Within r2SCAN, φ-AgIn2 in I4/mcm is found to have an electron occupation of the 4d subshell per silver atom of 9.7, an E_F-referenced center of mass of the occupied Ag 4d partial DOS of -5.46 eV, an electron occupation of the 5s subshell per indium atom of 1.3, an E_F-referenced center of mass of the occupied In 5s partial DOS of -4.93 eV, an electron occupation of the 5p subshell per indium atom of 1.9 and an E_F-referenced center of mass of the occupied In 5p partial DOS of -3.39 eV. orthorhombic La2Rh2Zn in Immm was studied in r2SCAN, where its mean Bader effective charge Q_B of La equals 1.32 e, its mean Bader effective charge Q_B of Rh equals -1.25 e and its mean Bader effective charge Q_B of Zn equals -0.14 e. When CoPt (P4/mmm) is measured, the volume is 13.34 Å³/atom (diffraction). Within r2SCAN, CoPt in Pmma is found to have a mean atomic volume of 13.4 Å³/atom. Within r2SCAN, hexagonal MnNiP in P-62m is found to have a V_zz(Mn) of -3.57 ×10²¹ V/m², an asymmetry parameter of the electric field gradient at Mn of 0.02, a magnitude of e²qQ/h at the Mn site of 28.5 MHz, a highest-frequency Mn NQR line of 8.55 MHz, a V_zz(Ni) of -1.31 ×10²¹ V/m² and an asymmetry parameter of the electric field gradient at Ni of 0.05. Within r2SCAN, monoclinic Ir7Ni3 in C2/m is found to have a mean atomic volume of 13.3 Å³/atom. Within r2SCAN, tetragonal CaCuNiSi2 in I-4m2 is found to have a hyperbolic window width of 0.00 eV and an avg. Im ε_inter for λ from 800 to 2500 nm of 21. rhombohedral NiRh2Sn4 in R-3m was studied in r2SCAN, where its resistivity × MFP, worst axis equals 34.2 ×10⁻¹⁶ Ω m². Within HSE06, NaLiNb2O4 in P-3m1 is found to have a calculated direct band gap of 2.41 eV and a calculated E_g (with SOC) of 2.34 eV. orthorhombic Mn5Ru3 in Pmmm was studied in r2SCAN, where its CIELAB lightness L* equals 77, its a* equals 2, its CIE 1976 b* coordinate equals -2 and its chroma C* equals 3. Within r2SCAN, the Mössbauer signal from 99Ru nuclei in tetragonal Nb2Ru3Zr in P4/mmm is found to have an average Mössbauer isomer shift (IS) referenced to ruthenium metal of 0.01 mm/s. hexagonal FeGaLa3S7 in P63 was studied in r2SCAN, where its compression modulus equals 59 GPa. orthorhombic B2Ni5Sr in Immm was studied in r2SCAN, where its CIELAB lightness L* equals 81, its a* equals 1, its CIE 1976 b* coordinate equals 3 and its chroma C* equals 3. Within r2SCAN, orthorhombic AuIn4La in Cmcm is found to have an E_form of -0.52 eV/atom. Experiment gives CsGdS4Si (P212121) a volume of 27.00 Å³/atom (diffraction). orthorhombic CsGdS4Si in P212121 was studied in r2SCAN+rVV10, where its mean atomic volume equals 26.7 Å³/atom. tetragonal AuPt3Sr2Zn4 in P-4m2 was studied in r2SCAN, where its Drude plasma energy ħΩ_p equals 4.45 eV, its rms Fermi velocity ⟨v_F²⟩^(1/2) equals 6.69 ×10⁵ m/s, its λ × ρ_0 equals 17.5 ×10⁻¹⁶ Ω m², its plasma frequency along the direction where it is lowest equals 3.12 eV, its maximum plasma frequency equals 4.98 eV and its resistivity scaling figure of merit ρλ for the best axis equals 14.2 ×10⁻¹⁶ Ω m². hexagonal AuInMg6 in P-6m2 was studied in r2SCAN, where its hyperbolic window width equals 0.00 eV and its avg. Im ε_inter for λ from 800 to 2500 nm equals 68.